Calculated properties

r2SCAN+rVV10 gives TbMgSb [P4/nmm, No. 129] a formation enthalpy of -0.8 eV per atom. r2SCAN meta-GGA predicts that Ti3Al3C5 [P63/mmc, No. 194] has a modulus of rigidity (G) of 162 GPa and an elastic modulus of 388 GPa. r2SCAN+rVV10 gives AlSiP3 [Pnma, No. 62] an average volume per atom of 18 Å^3/atom. In experiments on it, the volume is 17.61 Å³/atom (diffraction). the study of a defect in HSE06 (with r2SCAN's lattice and size correction) predicts that a F(O) center in LaAl3O6 [C2/c, No. 15] has a depth of the defect donor level from the conduction band edge (HSE06 hybrid functional) of 1.41 eV, a defect acceptor charge transition level (CTL) relative to E_V from the HSE06 hybrid functional of 4.29 eV and a deepest defect level from the nearest band edge (HSE06) of 1.41 eV. the study of doping limits (r2SCAN, against HSE06's band edges) gives Al4SnC4 [P63mc, No. 186] an upper limit of the Fermi level under n-type doping, measured down from the CBM of 1.91 eV and a p-type doping limit above the VBM of 0.41 eV. derived from HSE06, and from the study of self-trapping (r2SCAN, with the carrier's self-interaction removed), with any spin-orbit correction gives Ti2SnO6 [P-31m, No. 162] a computed bandgap with any SOC correction, minus the depth of the hole polaron level of 1.96 eV. HSEsol predicts that α-Sr2VO4 [I4/mmm] has a computed smallest direct gap of 2.44 eV, a ρ of 5.35 g cm⁻³ and an energy relative to the most stable decomposition products of -21 meV/atom. Experimentally, Sr2VO4 (I4/mmm) has a band gap of 0.2 eV (film, optical conductivity). r2SCAN+U predicts that ZnCo3Fe8O16 [Cm, No. 8] has a formation enthalpy of -1.6 eV per atom. r2SCAN meta-GGA gives Sc2SiSe [Cmcm, No. 63] an average volume per atom of 19 Å^3/atom. r2SCAN meta-GGA gives the (0001) face of Hf2CdN [P63/mmc, No. 194] a surface formation energy of 1.6 J/m^2. r2SCAN meta-GGA gives LiNi6Si4 [P-6m2, No. 187] a B_0 of 172 GPa. DFT (PBEsol) gives Ti8GeSi7 [P-1, No. 2] (compare: mixture) a volume V from the PBE functional revised for solids (PBEsol) of 14.64 Å^3/atom and an E_f (PBEsol) of -0.823 eV per atom. HSE06 hybrid DFT gives BaSr3O4 [Pm-3m, No. 221] an average volume per atom of 18 Å^3/atom. r2SCAN meta-GGA gives the (12-35) face of Au2Cd3 [R-3m, No. 166] a surface formation energy of 0.7 J/m^2. DFT (PBEsol) predicts that the (01-1) face of Cu3Nb2O8 [P-1, No. 2] has an E_vac − E_VBM of 5.6 eV. r2SCAN meta-GGA gives PtGeSb [Pbca, No. 61] a B_0 of 124 GPa. r2SCAN meta-GGA predicts that Cu3AsSe2S2 [C2, No. 5] has an average volume per atom of 20 Å^3/atom. r2SCAN meta-GGA gives the (010) face of CaPtIn [Pnma, No. 62] (remark: on (010), with the saddle 0.86 eV below the gas) a r2SCAN H2O(g) dissociative chemisorption barrier of 0.00 eV. r2SCAN+U gives CoMnSb2O6 [C2/c, No. 15] a B_0 of 83 GPa. r2SCAN meta-GGA predicts that Pd2GaTe [P21/c, No. 14] has an average volume per atom of 19 Å^3/atom. r2SCAN meta-GGA predicts that the (001) surface of ZrRhCu [Pnma] has a surface formation energy of 1.8 J/m^2. r2SCAN+rVV10 predicts that M'-GdTaO4 has a modulus of rigidity (G) of 77 GPa and an elastic modulus of 199 GPa. r2SCAN meta-GGA predicts that the (22-1) face of Cs16Hg7ZnI8Br24 [Cm, No. 8] has a surface formation energy of 0.1 J/m^2. r2SCAN meta-GGA gives the (100) face of Zr4BN3 [Pm-3m, No. 221] (remark: on the Zr2BN side of (100), next to B and Zr, at a higher saddle than the lowest, with the bond at 1.27 Å) a r2SCAN transition-state energy for N2 dissociation of 0.958 eV.